## rock-salt NbC (Fm-3m), biaxially strained by -0.8% in the (001) plane
DFT (r2SCAN) results
electronic density of states near the Fermi level (within about 0.2 eV): 0.348 states/eV per atom
average electron speed at the Fermi level: 8.517 10⁵ m/s
ħω_p (directional average): 7.732 eV
in-plane Drude plasma frequency: 7.768 eV
Drude plasma energy ħω_p along the c axis: 7.659 eV
⟨ρλ⟩ (orientational average): 7.105 10⁻¹⁶ Ω m²

## WNbMo2 (P2/m), in the TaNbMo2 lattice
DFT (r2SCAN) results
electronic density of states near the Fermi level (within about 0.2 eV): 0.429 states/eV per atom
average electron speed at the Fermi level: 7.424 10⁵ m/s
ħω_p (directional average): 6.865 eV
⟨ρλ⟩ (orientational average): 9.485 10⁻¹⁶ Ω m²

## Nb2ZrC3 (P-3m1), on the lattice of Hf2ZrC3
DFT (LDA) results
electronic density of states near the Fermi level (within about 0.2 eV): 0.327 states/eV per atom

## gamma-TiAl (P4/mmm)
DFT (LDA) results
electronic density of states near the Fermi level (within about 0.2 eV): 0.871 states/eV per atom
average electron speed at the Fermi level: 3.789 10⁵ m/s

## ordered Hf0.5Zr0.5N (P-6m2)
DFT (LDA) results
electronic density of states near the Fermi level (within about 0.2 eV): 0.256 states/eV per atom

## TaRuNiAl (P4mm)
DFT (r2SCAN) results
electronic density of states near the Fermi level (within about 0.2 eV): 0.890 states/eV per atom
average electron speed at the Fermi level: 3.014 10⁵ m/s
G_VRH: 62.80 GPa
Hill Young's modulus E_H: 171.1 GPa
elastic tensor component C11: 266.8 GPa
elastic tensor component C12: 144.8 GPa

## AlB2-type MgB2 (P6/mmm), under uniaxial strain of +0.8% in the [0001] direction
DFT (LDA) results
electronic density of states near the Fermi level (within about 0.2 eV): 0.235 states/eV per atom
average electron speed at the Fermi level: 8.327 10⁵ m/s

## Zr2HfC3 (P-3m1)
LDA (VWN) results
electronic density of states near the Fermi level (within about 0.2 eV): 0.148 states/eV per atom

## Mo2SiP (P-6m2)
DFT-PBEsol results
electronic density of states near the Fermi level (within about 0.2 eV): 0.444 states/eV per atom
average electron speed at the Fermi level: 4.441 10⁵ m/s
G_VRH: 131.1 GPa
Hill Young's modulus E_H: 329.2 GPa
elastic tensor component C11: 328.1 GPa
elastic tensor component C12: 125.3 GPa

## AgAl3 (P63/mmc)
MS2 results
electronic density of states near the Fermi level (within about 0.2 eV): 0.430 states/eV per atom

## ordered Sn0.125Si0.875 (P3m1), in the GeSi7 lattice
DFT (LDA) results
electronic density of states near the Fermi level (within about 0.2 eV): 0.107 states/eV per atom

## fcc Ca (Fm-3m)
DFT-PBE results
electronic density of states near the Fermi level (within about 0.2 eV): 1.163 states/eV per atom
average electron speed at the Fermi level: 3.970 10⁵ m/s
ħω_p (directional average): 4.534 eV
⟨ρλ⟩ (orientational average): 11.30 10⁻¹⁶ Ω m²

## bcc W
DFT-PBE results
electronic density of states near the Fermi level (within about 0.2 eV): 0.446 states/eV per atom
average electron speed at the Fermi level: 8.024 10⁵ m/s
G_VRH: 149.7 GPa
Hill Young's modulus E_H: 386.5 GPa
elastic tensor component C11: 517.3 GPa
elastic tensor component C12: 204.4 GPa
lab value: shear modulus = 150 GPa (soft), Young's modulus = 407 GPa (bcc, 293 K), C11 = 522.4 GPa (bcc, 298 K), C12 = 204.5 GPa (single crystal, 300 K, adiabatic)

## RuZr3N4 (I4/mmm), in the HfZr3N4 lattice
DFT (r2SCAN) results
electronic density of states near the Fermi level (within about 0.2 eV): 0.467 states/eV per atom

## NaAlGa (P4/nmm)
DFT-PBEsol results
electronic density of states near the Fermi level (within about 0.2 eV): 0.381 states/eV per atom
ħω_p (directional average): 5.083 eV
in-plane Drude plasma frequency: 5.745 eV
Drude plasma energy ħω_p along the c axis: 3.392 eV
⟨ρλ⟩ (orientational average): 15.52 10⁻¹⁶ Ω m²
bulk resistivity × MFP, basal plane: 12.82 10⁻¹⁶ Ω m²

## AlB2-type MoB2
DFT-PBEsol results
electronic density of states near the Fermi level (within about 0.2 eV): 0.486 states/eV per atom
average electron speed at the Fermi level: 6.541 10⁵ m/s
ħω_p (directional average): 8.338 eV
in-plane Drude plasma frequency: 7.955 eV
Drude plasma energy ħω_p along the c axis: 9.054 eV
⟨ρλ⟩ (orientational average): 5.156 10⁻¹⁶ Ω m²

## ZrHfC2 (P-6m2), on the lattice of ZrWC2
DFT (LDA) results
electronic density of states near the Fermi level (within about 0.2 eV): 0.169 states/eV per atom
average electron speed at the Fermi level: 5.034 10⁵ m/s

## GaInAs2 (R-3m)
revPBE results
electronic density of states near the Fermi level (within about 0.2 eV): 0.564 states/eV per atom
average electron speed at the Fermi level: 7.682 10⁵ m/s

## CaF2-type PtGa2, pressure: 4 GPa
DFT-PBE results
electronic density of states near the Fermi level (within about 0.2 eV): 0.381 states/eV per atom
average electron speed at the Fermi level: 10.57 10⁵ m/s

## hexagonal WC (P-6m2)
DFT (r2SCAN) results
electronic density of states near the Fermi level (within about 0.2 eV): 0.129 states/eV per atom
ħω_p (directional average): 3.155 eV
in-plane Drude plasma frequency: 3.183 eV
Drude plasma energy ħω_p along the c axis: 3.098 eV
⟨ρλ⟩ (orientational average): 27.70 10⁻¹⁶ Ω m²
bulk resistivity × MFP, basal plane: 26.15 10⁻¹⁶ Ω m²

## Hf2TiN3 (P-3m1)
DFT (LDA) results
electronic density of states near the Fermi level (within about 0.2 eV): 0.324 states/eV per atom

## LuCd (Pm-3m), in the LuZn lattice
DFT (LDA) results
electronic density of states near the Fermi level (within about 0.2 eV): 1.096 states/eV per atom
average electron speed at the Fermi level: 3.093 10⁵ m/s

## ε-Ti2N, ε = +2.4% along [110], all other strain components zero
DFT (r2SCAN) results
electronic density of states near the Fermi level (within about 0.2 eV): 0.466 states/eV per atom
ħω_p (directional average): 3.788 eV
⟨ρλ⟩ (orientational average): 13.24 10⁻¹⁶ Ω m²
strain energy: 8.611 meV/atom
uniaxial stress (tension positive): 9.068 GPa

## AlB2-type ZrB2 (P6/mmm)
DFT (r2SCAN) results
electronic density of states near the Fermi level (within about 0.2 eV): 0.095 states/eV per atom
ħω_p (directional average): 4.557 eV
in-plane Drude plasma frequency: 4.619 eV
Drude plasma energy ħω_p along the c axis: 4.431 eV
⟨ρλ⟩ (orientational average): 22.73 10⁻¹⁶ Ω m²
bulk resistivity × MFP, basal plane: 22.15 10⁻¹⁶ Ω m²

## diamond-cubic Ge (Fd-3m)
DFT-PBE results
remark: doubtful
electronic density of states near the Fermi level (within about 0.2 eV): 0.026 states/eV per atom

## rock-salt LaSe (Fm-3m), biaxially strained by +0.5% in the (001) plane
DFT-PBE results
electronic density of states near the Fermi level (within about 0.2 eV): 0.621 states/eV per atom
average electron speed at the Fermi level: 6.680 10⁵ m/s
strain energy: 0.793 meV/atom
average in-plane stress (σ_xx + σ_yy)/2 (tensile > 0): 0.893 GPa

## epsilon-TiH2 (I4/mmm)
DFT (r2SCAN) results
electronic density of states near the Fermi level (within about 0.2 eV): 0.331 states/eV per atom
average electron speed at the Fermi level: 2.797 10⁵ m/s
G_VRH: 24.27 GPa
Hill Young's modulus E_H: 69.05 GPa
elastic tensor component C11: 238.7 GPa
elastic tensor component C12: 108.0 GPa

## TiB2 (P6/mmm), on the lattice of MgB2
DFT-PBE results
electronic density of states near the Fermi level (within about 0.2 eV): 0.141 states/eV per atom
ħω_p (directional average): 3.462 eV
in-plane Drude plasma frequency: 3.477 eV
Drude plasma energy ħω_p along the c axis: 3.430 eV
⟨ρλ⟩ (orientational average): 24.12 10⁻¹⁶ Ω m²
bulk resistivity × MFP, basal plane: 23.54 10⁻¹⁶ Ω m²

## hcp Hf, pressure: 4.5 GPa
DFT-PBEsol results
electronic density of states near the Fermi level (within about 0.2 eV): 0.780 states/eV per atom
average electron speed at the Fermi level: 3.516 10⁵ m/s
G_VRH: 57.84 GPa
Hill Young's modulus E_H: 151.1 GPa
elastic tensor component C11: 209.7 GPa
elastic tensor component C12: 88.39 GPa
lab value: Hf (P63/mmc) at ambient pressure: shear modulus = 55.8 GPa (polycrystal average from elastic constants), Young's modulus = 139 GPa (294 K), C12 = 77.2 GPa (single crystal, 300 K); Hf (hcp, P63/mmc) at ambient pressure: C11 = 185.9 GPa (single crystal, 173 K, contains 4.1 mass% Zr)

## hcp Sc (P6_3/mmc)
revPBE results
electronic density of states near the Fermi level (within about 0.2 eV): 2.077 states/eV per atom

## Heusler ScAu2In
MS2 results
electronic density of states near the Fermi level (within about 0.2 eV): 0.424 states/eV per atom
average electron speed at the Fermi level: 7.569 10⁵ m/s

## bcc Rb
DFT (LDA) results
electronic density of states near the Fermi level (within about 0.2 eV): 0.889 states/eV per atom
average electron speed at the Fermi level: 7.026 10⁵ m/s
G_VRH: 0.95 GPa
Hill Young's modulus E_H: 2.62 GPa
elastic tensor component C11: 3.87 GPa
elastic tensor component C12: 3.53 GPa
lab value: shear modulus = 0.91 GPa (bcc, 298 K, annealed), Young's modulus = 2.35 GPa (bcc, 300 K, annealed), C11 = 2.96 GPa (bcc), C12 = 2.5 GPa (bcc, 298 K)